crystal	symmetry	system	method	remark	result	experimental value
monoclinic NaO6Si2Ti	C2/c	+1.5% uniaxial strain parallel to [100]	PBE	-	volume 11.3 Å³/atom	unstrained NaO6Si2Ti (C2/c): volume 10.95 Å³/atom (298 K, diffraction)
rhombohedral Hg6SeTe6Zn	R3m	+1% uniaxial strain parallel to [0001]	PBEsol	-	mean transverse strain -0.299 %	-
trigonal CdMgTe3Zn	P3m1	-	PBEsol	doubtful	static dielectric constant 10.6	-
tetragonal O6PbSnSrZr	P4/mmm	at 5 GPa	PBEsol	-	lattice constant a 4.073 Å; lattice constant c 16.20 Å; density 7.423 g/cm³; mean distance to the nearest neighbour 2.191 Å; shortest distance from Zr to its first shell of neighbours 2.037 Å; longest distance from Zr to its first shell of neighbours 2.063 Å	-
Ca4InBi	P4mm	-	r²SCAN	-	formation energy -0.63 eV/atom	-
rhombohedral ordered AlIn0.5Ga0.5O3	R3	at 6 GPa	PET-OMAD-S (machine-learned potential)	-	volume 9.6 Å³/atom	-
hexagonal Au5Ba	P6/mmm	-	PBEsol	doubtful: the k-mesh, or the interpolation on it, may be too coarse	density of states within about 0.2 eV of the Fermi level 0.431 states/eV per atom	-
hexagonal AlB5N6	P-62m	uniaxial ε_[1-100] = -4.5%, ε_⊥ = 0	GFN1-xTB (tight binding)	-	computed band gap 2.06 eV	-